Calculated properties

Cs2NaGdI6 (Fm-3m); DFT-HSE06; calculated band gap: 3.98 eV
tetragonal SnTe₃ (P4/mmm); r²SCAN+rVV10; calculated band gap: 0.00 eV
rhombohedral Sr₃Al₂O₆ (R3̄m); DFT-HSE06; calculated band gap: 4.93 eV [experimental value: Sr3Al2O6 (Pa-3): band gap = 6.3 eV]
tetragonal SrMg₂Ga₂N₄ (P4/m); G0W0 with spin-orbit coupling; calculated band gap: 3.20 eV
chalcopyrite CuInTe₂; HSE06 with spin-orbit coupling; calculated band gap: 0.73 eV [experimental value: band gap = 1.0 eV]
orthorhombic Y₂Ir₃Al₅ (Ibam); DFT-r2SCAN; calculated band gap: 0.00 eV
monoclinic Ga₂Si₂O₇ (P2₁/c); DFT-HSE06; calculated band gap: 5.80 eV
tetragonal Ca₃SnSe₄ (P4/mmm); DFT-HSE06; calculated band gap: 0.65 eV
rhombohedral InAsO₃ (R3m); HSE06 with spin-orbit coupling; calculated band gap: 4.29 eV
orthorhombic SrCa₂O₃ (Immm); DFT-HSE06; calculated band gap: 5.06 eV
cubic Ag₃TaSe₄ (P4̄3m); DD-RSH-CAM with spin-orbit coupling; calculated band gap: 3.21 eV
tetragonal Rb₃HgI₅ (I4/mcm); HSEsol; calculated band gap: 3.00 eV
triclinic SrWN₃ (P1); r²SCAN+rVV10; calculated band gap: 1.36 eV
cubic PaAs (Fm3̄m); r²SCAN+rVV10; calculated band gap: 0.00 eV
Zn7In8Al8SnO32 (Fmm2); DD-RSH-CAM with spin-orbit coupling; calculated band gap: 2.58 eV
hexagonal SrAu₅ (P6/mmm); DFT-r2SCAN; calculated band gap: 0.00 eV
tetragonal YTi₄N₅ (I4/m); DFT-r2SCAN; calculated band gap: 0.00 eV
rhombohedral Mg₄ZnSe₅ (R3m); G0W0 with spin-orbit coupling; calculated band gap: 3.47 eV
LiScSiO4 (Pnma); DFT-HSE06; calculated band gap: 6.69 eV
SrMg2Sb2 (P-3m1); DFT-HSE06; calculated band gap: 1.50 eV
orthorhombic Ca₃Ir₂In₂ (Pbcm); DFT-HSE06; calculated band gap: 0.00 eV
triclinic La₃₆WMo₅O₇₂ (P1̄); DFT-HSE06; calculated band gap: 3.73 eV
Sc6GeS3 (C2/m); DFT-r2SCAN; calculated band gap: 0.00 eV
monoclinic CsTa(PO₄)₂ (C2/m); DFT-HSE06; calculated band gap: 5.11 eV